First-principles data

Within HSE06 hybrid DFT, the (001) surface of Li3Ba2TaN4 (C2/c) (9.6 Å thick layer) is found to have a calculated smallest direct gap of 1.982 eV.
Within r2SCAN meta-GGA, the (100) surface of TeO2 (Ima2) (10.4 Å thick layer) (remark: doubtful: the cells may differ in a second way, such as a distortion that only some of them made, so their differences needn't come from the stated change) is found to have a calculated smallest direct gap of 2.914 eV. When bulk TeO2 (alpha-TeO2 (paratellurite), P41212) is measured, the smallest direct gap is 3.79 eV (powder, diffuse reflectance spectroscopy).
A two-dimensional crystal of MgTeMoO6 (P21212) (1 monolayer) was studied in HSE06 hybrid DFT, where its calculated smallest direct gap equals 4.491 eV and its hole mass (harmonic mean over directions) equals 2.693 m_e.
The (001) surface of BeP2 (P21/c) (10.3 Å thick layer) was studied in r2SCAN meta-GGA, where its calculated smallest direct gap equals 0.474 eV.
Within HSE06 hybrid DFT, the (11-20) surface of BaBePH (P3m1) (9.9 Å film) is found to have a calculated smallest direct gap of 2.312 eV.
The (11-20) surface of GaSiO3 (P-31m) (7.0 Å thick layer) was studied in HSE06 hybrid DFT, where its calculated smallest direct gap equals 4.681 eV.
The (100) surface of Rb2HgGeSe4 (I-4) (15.5 Å thick layer) was studied in N12-SX, where its calculated smallest direct gap equals 2.202 eV.
Within HSE06 hybrid DFT, the (001) surface of BiF2Cl (Cmcm) (3.6 Å film) is found to have a calculated smallest direct gap of 4.753 eV.
Within HSE06 hybrid DFT, the (101) surface of CaWO4 (I41/a) (9.5 Å film) is found to have a calculated smallest direct gap of 5.798 eV.
The (001) surface of ordered LiTe0.5S1.5 (P21/c) (11.5 Å thick layer) was studied in DFT-LDA, where its calculated smallest direct gap equals 0.878 eV. Measurements on bulk LiTe0.5S1.5 (P21/c) find an optical gap of 1.95 eV (at an unstated temperature, from the optical absorption spectrum).
Within HISS, a two-dimensional crystal of SrPb2O2Cl2 (C2/m) (thickness of 3 layers) is found to have a calculated smallest direct gap of 3.985 eV.
Pb2CdO2Cl2 (C2/m) was studied in HSE06 hybrid DFT, where its calculated smallest direct gap equals 3.494 eV.
The (010) surface of Ba2ThCu2Se5 (C2/m) (6.3 Å film) was studied in HSEsol, where its calculated smallest direct gap equals 1.030 eV.
Within GW (G0W0@PBE), the (001) surface of CaBiO2Cl (P21/m) (14.9 Å film) (remark: doubtful) is found to have a calculated smallest direct gap of 5.171 eV.
Within HSE06 hybrid DFT, the (010) surface of ordered In0.5Al0.5S (Ima2) (4.5 Å thick layer) is found to have a calculated smallest direct gap of 2.669 eV.
A two-dimensional crystal of ZrTiSnS6 (R3) (thickness of 2 layers) was studied in HISS (remark: doubtful: the cells may differ in a second way, such as a distortion that only some of them made, so their differences needn't come from the stated change), where its calculated smallest direct gap equals 2.141 eV.
A two-dimensional crystal of MgI2 (P3m1) (1 monolayer) was studied in evGW0@r2SCAN, where its calculated smallest direct gap equals 7.092 eV.
Cu2HfS2Se (C2/m) was studied in WC, where its calculated smallest direct gap equals 0.910 eV.
ScCuOS (P4/nmm) was studied in sX-LDA, where its calculated smallest direct gap equals 2.864 eV.
Within r2SCAN meta-GGA, the (100) surface of Tl2ZnF4 (I4/mmm) (10.3 Å film) is found to have a calculated smallest direct gap of 3.681 eV.
The (11-20) surface of Cs5CuBi2 (R-3m) (9.7 Å thick layer) was studied in HSE06 hybrid DFT, where its calculated smallest direct gap equals 0.434 eV.
Within GGA-PBEsol, Ba2CaF6 (Immm) is found to have a calculated smallest direct gap of 6.729 eV.
Within HSE06+D3, a two-dimensional crystal of ordered Hf0.8Zr0.2Se2 (C2/m) (thickness of 2 layers) is found to have a calculated smallest direct gap of 1.720 eV.
Within HSE06 hybrid DFT, the (001) surface of Ag2SeO4 (Fddd) (6.3 Å thick layer) is found to have a calculated smallest direct gap of 3.151 eV.